When NbHf5N6 [P2/m] is calculated with r2SCAN meta-GGA, the mean density of states in a window of roughly ±0.4 eV centred on EF is 0.280 states/eV per atom.

When zinc-blende AlAs is calculated with DFT-LDA, the total (electronic + ionic) dielectric constant is 11.5. Experimentally, it has a static permittivity of 10.1 (zincblende, 298 K).

When GeGaSbTe4 [R3m] is calculated with r2SCAN meta-GGA (remark: doubtful: it includes the strain energy of another functional's geometry), the heat of formation is 0.00 eV atom⁻¹.

We ran PET-OMat-S (machine-learned potential) on SnGaNiMn [F-43m] and found that its heat of formation is 0.13 eV atom⁻¹.

When Pt2GeSi [Pmn2_1] is calculated with vdW-DF, the calculated energy gap is 0.00 eV.

When a sheet of Sn2PtS2Se4 (+1.6% biaxial strain in its plane) is calculated with DFT (PBEsol), the mean nearest-neighbour distance is 2.538 Å, the vertical height h between the lowest and highest atoms is 3.158 Å, the shortest center-to-vertex distance in the Sn coordination polyhedron is 2.573 Å and the maximum distance from Sn to its first-shell neighbors is 2.716 Å.

We ran DFT-LDA on senarmontite (Sb2O3) (biaxially strained by +0.5% in the (001) plane) (remark: doubtful) and found that its hole effective mass mh* harmonically averaged over directions is 1.818 m_e.

We ran CHGNet 0.3.0 (machine-learned potential) on cubic AlLaO3 (biaxially strained by +2.4% in the (001) plane) (remark: without LO-TO splitting) and found that its top zone-centre optical mode is 650 cm-1.

We ran MACE-MPA-0 (machine-learned potential) on Al3TaO7 [C2221] and found that its cell volume per atom is 10.4 Å³ per atom.

When Zn3SSeTe [Imm2] is calculated with r2SCAN meta-GGA, the CBM effective mass is 0.14 m_e.

When InLa3 [P6_3/mmc] (biaxially strained by -1.2% in the (10-10) plane) is calculated with vdW-DF, the cell volume per atom is 34.6 Å³ per atom. In the lab, unstrained InLa3 (Pm-3m) shows a volume of 32.88 Å³/atom (diffraction).

When an atomically thin sheet of TaZrMoSe6 is calculated with DFT (PBE), the a-axis lattice constant is 6.122 Å, the mean nearest-neighbour distance is 2.607 Å and the vertical height h between the lowest and highest atoms is 3.306 Å.

When In2PBi [R3m] (constrained to the In2PSb lattice) is calculated with DFT (PBE), the mean density of states in a window of roughly ±0.2 eV centred on EF is 0.157 states/eV per atom and the average band velocity magnitude at EF is 3.686 10⁵ m/s.

When Cu3Co3NbTa [P-6m2] (biaxially strained by -1.2% in the (11-20) plane) is calculated with MACE-MPA-0 (machine-learned potential), the cell volume per atom is 12.4 Å³ per atom.

When Sc2BiN3 [Immm] is calculated with DFT (PBE), the frequency of the lowest Γ-point optical mode (negative values denote imaginary frequencies) is -68.71 cm-1.

When SnSi7 [P-43m] (+1.5% uniaxial strain along [110]) is calculated with DFT (PBEsol), the cell volume per atom is 21.8 Å³ per atom.